Simulation summary

r2SCAN run on UCoGa₅ [#123] finished: atomic volume = 17.1 Å3/atom; vs experiment: volume 17.21 Å³/atom (diffraction)
r2SCAN run on Na₂B₂S₇ [#15] finished: atomic volume = 20.1 Å3/atom
r2SCAN+rVV10 run on Rb₂UHfS₆ [#166] finished: atomic volume = 27.3 Å3/atom
r2SCAN+rVV10 run on MnSbTe [#14] finished: atomic volume = 26.6 Å3/atom